Calculated properties

[G₀W₀@PBE] Ba2BiInS5 in Cmc21, geometry optimized at the r²SCAN+rVV10 level: theoretical band gap = 2.38 eV [measured: band gap 1.55 eV (UV-vis-NIR optical absorption)]
[MS2] hexagonal YAlO3 in P63/mmc: theoretical band gap = 3.96 eV
[DFT (PBE)] CaWO4 in I41/a: theoretical band gap = 4.12 eV
[revPBE+D3] A-type Pr2O3 (remark: 4f levels left out): theoretical band gap = 3.84 eV [measured: band gap 3.8 eV (hexagonal)]
[PBE+D3] cubic RbBH4 in F-43m: theoretical band gap = 6.05 eV
[HSE06+D3] KY(TeO3)2 in Pnma: theoretical band gap = 4.08 eV
[PBE0] SrTa2O6 in Pnma: theoretical band gap = 5.59 eV [measured: band gap 4.4 eV (powder, diffuse-reflection absorption spectroscopy)]
[r2SCANh] Tl3CuNb2Se12 in P21/c: theoretical band gap = 1.76 eV
[HSE06 hybrid DFT] SrCu2O2 in I41/amd, on the r2SCAN structure: theoretical band gap = 3.19 eV [measured: band gap 3.2 eV (p-type)]
[HSEsol] defect chalcopyrite ZnGa2S4: theoretical band gap = 3.53 eV
[LC-ωPBE] Ba3Bi2TeO9 in P-3c1, structure relaxed at the r²SCAN level: theoretical band gap = 7.75 eV
[G₀W₀@r2SCAN, plus r2SCAN's shift by spin-orbit coupling] InP, geometry optimized at the r²SCAN+rVV10 level: theoretical band gap = 1.42 eV [measured: band gap 1.35 eV (sphalerite, at Γ)]